Calculated properties

With r2SCAN meta-GGA, we obtain for Nb2InC MAX phase (P63/mmc) a volume of 16 Å³ per atom. With HSEsol, we obtain for Zn₂SnS₂Se (P3m1, trigonal) a calculated band gap of 2.0 eV. Experimentally, RbNaS (P4/nmm) has a volume of 27.78 Å³/atom (diffraction). Calculations on RbNaS (P4/nmm, tetragonal) with PET-MAD-S 1.6 (machine-learned potential) yield a volume of 28 Å³ per atom. With r2SCAN meta-GGA, we obtain for CdHgZn5O7 (R3m) a volume of 13 Å³ per atom. Calculations on MgYAlPb₂ (P3m1, trigonal) with PET-OMat-S (machine-learned potential) yield a lowest optical phonon at the zone centre (negative if imaginary) of 53.96 cm⁻¹. Calculations on Al4PAsSb2 (P-4m2) with SevenNet-l3i5 (machine-learned potential) yield a volume of 26 Å³ per atom. With r2SCAN meta-GGA, we obtain for V4WFe (Cmmm) a density of 9.411 g/cm³, a mean distance to the nearest neighbour of 2.559 Å, a lattice constant a of 4.175 Å, a lattice constant b of 8.967 Å, a lattice constant c of 4.180 Å and a mean distance from the Fe site to its 8 nearest neighbours of 2.560 Å. Calculations on SrLa₂Hg₃ (P4/mmm, tetragonal) (shear strain of +1.5% between the [100] and [001] directions) with r2SCAN meta-GGA (remark: without LO-TO splitting) yield a top optical phonon of 106 cm⁻¹. Calculations on OsRuAs₄ (P2/m, monoclinic) with r2SCAN meta-GGA yield a lattice constant a of 5.427 Å, a lattice constant b of 3.023 Å, a lattice constant c of 6.207 Å, a density of 9.635 g/cm³, a mean distance to the nearest neighbour of 2.456 Å and a β of the conventional cell of 90.07 °. Calculations on NbOCl2Br (C2/m) (at 8 GPa) with r2SCAN+D3(BJ) yield a longest distance from O to its first shell of neighbours of 1.889 Å and a change in volume of -19.41 %. With r2SCAN meta-GGA, we obtain for Ti₂S₃Se (P-3m1, trigonal) (remark: doubtful: it includes the strain energy of another functional's geometry) an energy of formation of -1.5 eV per atom. Calculations on MgCN2 (R-3m) with r2SCAN meta-GGA (remark: doubtful) yield a lattice thermal conductivity along the c axis at 300 K of 31.20 W/(m K). Calculations on SrPtP (P63/mmc) with PBEsol+SOC yield a density of states within about 0.2 eV of the Fermi level of 0.530 states/eV per atom. With r2SCAN meta-GGA, we obtain for Ta₃MoSi₂C₂ (P3m1, trigonal) a density of 11.07 g/cm³, a mean distance to the nearest neighbour of 2.293 Å, a lattice constant a of 3.210 Å, a lattice constant c of 12.09 Å and a mean distance from the Si site to its 12 nearest neighbours of 2.914 Å. Calculations on Cd₂SeTe (Pmc2₁, orthorhombic) with PET-OMat-S (machine-learned potential) yield a mean lattice thermal conductivity at 300 K of 3.637 W/(m K) and a mean lattice thermal conductivity at 300 K with a single isotope of each element of 3.671 W/(m K). Calculations on Li2CdI4 (P-42m) (+2.4% biaxial strain in the (001) plane, other dimensions held) with DFT-LDA yield a static permittivity of 6. With r2SCAN+D3(BJ)-ATM, we obtain for Cs₂NaInH₆ (Fm-3m, cubic) a volume of 17 Å³ per atom. Calculations on LiYTeSe (R3m, rhombohedral) with HSE06 hybrid DFT yield a calculated smallest direct gap of 3.014 eV. With PBEsol+D3(BJ), we obtain for Be₂Sn₂P₃As (C2, monoclinic) (remark: doubtful: it includes the strain energy of another functional's geometry) an energy of formation of -0.2 eV per atom. With PET-OMat-S (machine-learned potential), we obtain for Ba₃SSe₂ (Immm, orthorhombic) a lowest optical phonon at the zone centre (negative if imaginary) of 64.36 cm⁻¹, a mean lattice thermal conductivity at 300 K of 3.705 W/(m K) and a mean lattice thermal conductivity at 300 K with a single isotope of each element of 3.731 W/(m K). Calculations on TiNb₃C₂P₂ (P3m1, trigonal) with MACE-MPA-0 (machine-learned potential) yield an elastic constant C44 of 164.8 GPa, a Poisson's ratio (Hill average) of 0.263, a longitudinal speed of sound in a polycrystal of 7.953 km/s, a transverse speed of sound in a polycrystal of 4.509 km/s and an elastic Debye temperature of 628.3 K. Calculations on Al₅P₄As (I-4m2, tetragonal) with r2SCAN meta-GGA yield a lowest optical phonon at the zone centre (negative if imaginary) of 92.55 cm⁻¹, a mean lattice thermal conductivity at 300 K of 54.33 W/(m K), a lattice thermal conductivity across the c axis at 300 K of 64.97 W/(m K) and a mean lattice thermal conductivity at 300 K with a single isotope of each element of 54.33 W/(m K). With r2SCAN+rVV10, we obtain for Ge₃PbC₄ (P-6m2, hexagonal) a density of 5.701 g/cm³, a mean distance to the nearest neighbour of 1.947 Å, a lattice constant a of 3.372 Å, a lattice constant c of 14.00 Å and a mean distance from the Pb site to its 3 nearest neighbours of 1.947 Å. With PBEsol+DMFT, we obtain for MnIr₂ (Cmmm, orthorhombic) (uniaxial [010] strain of +1.2%) a largest lasting moment of a d shell in the paramagnet of 2.641 μB and a largest instantaneous moment of a d shell of 3.116 μB.